r2SCAN meta-GGA gives a sheet of InGaSe2 (on the lattice of InGaS2) (remark: doubtful) an IP of 5.69 eV.
r2SCAN meta-GGA predicts that barium hexafluorostannate (BaSnF6) (space group R-3) (remark: doubtful) has a minimum first-shell coordination distance d_min of Ba of 2.787 Å.
LAK gives LiCu (space group Pm-3m) (on the lattice of LiAu) a N(E) within ~0.2 eV of EF of 0.300 states/eV per atom and an average vF of 8.738 10⁵ m/s.
DFT-LDA gives 2H-MoSe2 (space group P63/mmc) a theoretical band gap Eg of 0.83 eV. Experiment gives it a band gap of 1.1 eV (n-type).
DFT (PBEsol) predicts that ordered InP0.8As0.2 (space group I-4) has an elastic modulus C13 of 51.04 GPa, an elastic modulus C33 of 91.49 GPa, an elastic modulus C44 of 41.55 GPa, a Poisson's ratio νH in the Hill approximation of 0.292, an estimated Vickers hardness (empirical correlation) of 4.699 GPa and a longitudinal sound velocity vl (polycrystalline) of 4.626 km s⁻¹.
DFT (PBE) gives ScAsO4 (space group I-4) an elastic modulus C33 of 30.30 GPa, an elastic modulus C44 of 5.04 GPa, a vt (polycrystal) of 1.914 km s⁻¹ and a Debye temperature from elastic constants of 222.1 K.
DFT-LDA predicts that B1 zinc monoxide (under biaxial strain of +1.5% in the (001) plane) has an energy relative to the unstrained structure of 3.970 meV atom⁻¹ and an average in-plane normal stress (+ tensile, − compressive) of 4.342 GPa.
DFT (PBE) gives molybdenum mononitride (MoN) (space group P-62m) a theoretical band gap Eg of 0.00 eV. As measured, MoN (P63mc) has a band gap of 0 eV (a metal, no gap).
r2SCAN meta-GGA predicts that WNbSi4 (space group I41/amd) has a ΔHf of -0.37 eV per atom.
r2SCAN meta-GGA predicts that Hf5C4N (space group R-3m) has a lattice constant a of 3.265 Å, a cell parameter along the c axis of 39.90 Å, a crystallographic density Dx of 12.91 g/cm3, a ⟨dNN⟩ of 2.279 Å, a minimum first-shell coordination distance d_min of N of 2.327 Å and a distance from nitrogen to the furthest atom in its first coordination sphere of 2.327 Å.
PBE+D3(BJ) predicts that ZrSnS4 (space group P-3m1) (remark: without LO-TO splitting) has a highest phonon wavenumber at q = 0 (without LO–TO splitting) of 352 1/cm.
PBE+D3(BJ) gives In4Te2SeS (space group P3m1) (-1% biaxial strain in the (0001) plane) (remark: without LO-TO splitting) a highest phonon wavenumber at q = 0 (without LO–TO splitting) of 236 1/cm.